Calculated properties

According to PBE+D3(BJ), MoSeTe [P3m1] has a unit-cell parameter a of 3.380 Å, a length of lattice vector c of 26.35 Å, a crystal density of 7.705 g/cm³, a nearest-neighbor distance averaged over all atoms of 2.593 Å and a mean interlayer distance of 6.588 Å.

At the DFT-PBE level, mercury on the zinc site (site 2 of 2) in CdZn$_{2}$S$_{3}$ [R3] (on 1 of 8 sublattice sites) shows a unit-cell parameter a of 6.893 Å, a length of lattice vector c of 19.70 Å, a mean dopant–neighbour distance over the 4 closest atoms of 2.558 Å and a per-atom volume change ΔV/V$_{0}$ of 2.507 %.

According to DFT (r2SCAN), boron on the carbon site (next to 6 W) in W$_{2}$MoC$_{3}$ [P-6m2] (on 1 of 12 sublattice sites) has a unit-cell parameter a of 2.922 Å, a length of lattice vector c of 8.527 Å, a mean dopant–neighbour distance over the 6 closest atoms of 2.220 Å and a per-atom volume change ΔV/V$_{0}$ of 0.704 %.

According to DFT-PBEsol, KRbWCl$_{6}$ [F-43m] has a unit-cell parameter a of 9.763 Å.

According to DFT-PBE, bismuth on the molybdenum site (site 2 of 2) in MoN [P6$_{3}$/mmc] (on 1 of 16 sublattice sites) has a unit-cell parameter a of 2.888 Å, a length of lattice vector c of 11.62 Å, a mean dopant–neighbour distance over the 6 closest atoms of 2.435 Å and a per-atom volume change ΔV/V$_{0}$ of 3.789 %.

According to DFT-PBEsol, zinc-blende InP [F-43m] has a unit-cell parameter a of 5.874 Å, a crystal density of 4.779 g/cm³, a nearest-neighbor distance averaged over all atoms of 2.543 Å and a shortest interatomic distance of 2.543 Å. Experiment gives InP (F-43m) a = 5.869 Å (sphalerite, 291.15 K) and a density of 4810 kg/m³, or 4.81 g/cm³ (zincblende, 298 K).

According to DFT (r2SCAN), aluminum on the zinc site in Hg$_{2}$ZnSe$_{3}$ [C2] (Al doping level: 11.1%) has a unit-cell parameter a of 6.765 Å, a unit-cell parameter b of 4.590 Å, a length of lattice vector c of 9.854 Å, a mean dopant–neighbour distance over the 4 closest atoms of 2.438 Å and a per-atom volume change ΔV/V$_{0}$ of -0.824 %.

At the DFT-PBEsol level, gamma-Ca$_{3}$P$_{2}$O$_{8}$ shows a unit-cell parameter a of 5.236 Å, a length of lattice vector c of 18.58 Å, a crystal density of 3.502 g/cm³, a nearest-neighbor distance averaged over all atoms of 1.717 Å and a mean separation ⟨d⟩ between phosphorus and its 4 closest neighbors of 1.548 Å. As measured, it has a = 5.251, c = 18.692 Å (300 K, synchrotron powder X-ray diffraction) and a density of 3.447 g/cm³ (γ (tuite), polycrystal, natural mineral, X-ray density for ideal composition, synchrotron X-ray diffraction).